First-principles data

SevenNet-0 (machine-learned potential) run on In4NPAs2 (P-42m), at 2 GPa finished: cell volume per atom = 24.4 Å³/atom
MACE-MPA-0 (machine-learned potential) run on HfSn2SiO8 (#65), biaxial ε∥ = +1.5%, (001) plane finished: cell volume per atom = 11.6 Å³/atom
PET-OMat-S (machine-learned potential) run on lanthanum vanadium trioxide (#221) finished: cell volume per atom = 12.4 Å³/atom [experiment: volume 11.96 Å³/atom (diffraction)]
LDA run on rock-salt HfN (Fm-3m), at 20 GPa finished: cell volume per atom = 10.5 Å³/atom [experiment: HfN (Fm-3m) at ambient pressure: volume 11.53 Å³/atom (diffraction)]
LDA run on tungsten(IV) sulfide (#194), biaxial ε∥ = +2.4%, (0001) plane finished: cell volume per atom = 17.7 Å³/atom [experiment: unstrained WS2 (P63/mmc): volume 17.68 Å³/atom (diffraction)]
PET-OMAD-S (machine-learned potential) run on Zn3AlPAs2 (#187) finished: cell volume per atom = 19.3 Å³/atom
SevenNet-l3i5 (machine-learned potential) run on Mg2Cd2Se3Te (#25) finished: cell volume per atom = 30.0 Å³/atom
PET-OMat-S (machine-learned potential) run on Ba2CaIrO6 (Fm-3m) (remark: not the ground state) finished: cell volume per atom = 15.1 Å³/atom [experiment: volume 14.63 Å³/atom (298 K, diffraction)]